DFT results

When hexagonal YAgO2 [#194] (biaxial ε_∥ = +1.2%, (0001) plane) is calculated with HSE06@PBE, the calculated band gap is 3.79 eV.
We ran PBE on monoclinic WSi3O8 [#5] (uniaxially strained by +2% along [001], zero transverse strain) and found that its calculated band gap is 1.22 eV.
When CuPt-ordered InAlP2 is calculated with HSE06@PBE, the calculated band gap is 2.04 eV. As measured, In0.5Al0.5P (zincblende random alloy, F-43m) has a smallest direct gap of 2.6 eV (film, low-temperature optical absorption).
When orthorhombic PZT 50/50 [#44] ([010]–[001] shear strain: +1.5%) is calculated with PBE, the calculated band gap is 2.47 eV.
When TiGeSi2N4O2 [P1] (+2% uniaxial strain along [010], other dimensions held) is calculated with HSEsol, the calculated band gap is 3.93 eV.
We ran PBE0@PBE on tetragonal GeSiO4 [#82] (biaxial ε_∥ = -1.2%, (110) plane) and found that its calculated band gap is 7.58 eV.
When Ba4P2FCl [C2/m] (+1% biaxial strain in the (010) plane, other dimensions held) is calculated with PBE+D4, the calculated band gap is 1.39 eV.
We ran r2SCAN+D3(BJ) on hexagonal TiMoS4 [#187] ([11-20]–[1-100] shear strain: +2.25%) and found that its calculated band gap is 0.00 eV.